First-principles data

When NaAuC2 (P4/mmm, tetragonal) is calculated with hybrid DFT (HSE06), the computed E_g^dir is 2.07 eV. We ran hybrid DFT (HSE06) on CsTl4F5 (R-3m, rhombohedral) and found that its computed E_g^dir is 3.64 eV and its crystal density is 7.34 g/cm^3. When CaLu2Te4 (C2/m, monoclinic) is calculated with r2SCAN+rVV10, the computed E_g^dir is 1.48 eV. When VOF2 (vanadium(IV) oxyfluoride) (Cc, monoclinic) is calculated with r2SCAN+U, the computed E_g^dir is 1.31 eV. When Ta5O8Cl7 (Cmmm, orthorhombic) is calculated with hybrid DFT (HSE06), the computed E_g^dir is 1.88 eV. We ran hybrid DFT (HSE06) on SrYb2(PO4)2 (R-3m) and found that its computed E_g^dir is 3.44 eV. We ran r2SCAN+U on Cs2SrCoO4 (P21/m) and found that its computed E_g^dir is 1.88 eV. When ordered Sn0.5Ge0.5Te (R-3m, rhombohedral) is calculated with hybrid DFT (HSE06), the computed E_g^dir is 0.47 eV. When Cu2ZnTiSe4 (I-42m, tetragonal) is calculated with DFT (r2SCAN), the computed E_g^dir is 0.75 eV. When LiBePO4 (lithium beryllium phosphate) (R3, rhombohedral) is calculated with hybrid DFT (HSE06), the computed E_g^dir is 8.40 eV and the crystal density is 2.70 g/cm^3. When Bi2O3 (bismuth trioxide) (C2/c, monoclinic) is calculated with hybrid DFT (HSE06), the computed E_g^dir is 3.29 eV. Experiment gives Bi2O3 (β, tetragonal, P-421c) a band gap of 2.58 eV. We ran hybrid DFT (HSE06) on hexagonal barium titanium trisulfide (P63/mmc, hexagonal) and found that its computed E_g^dir is 0.06 eV. Experiment gives it a band gap of 0.27 eV (lowest infrared absorption edge).